DFT results

Within DFT (r2SCAN), ZnO [No. 136] (+2% (001) biaxial strain) (remark: without LO-TO splitting) is found to have a top zone-centre optical mode of 589 1/cm. In the lab, ZnO (P63mc) shows a highest zone-centre phonon of 552 cm⁻¹ (the silent B1 mode, at 10 K, by inelastic neutron scattering, on a single crystal).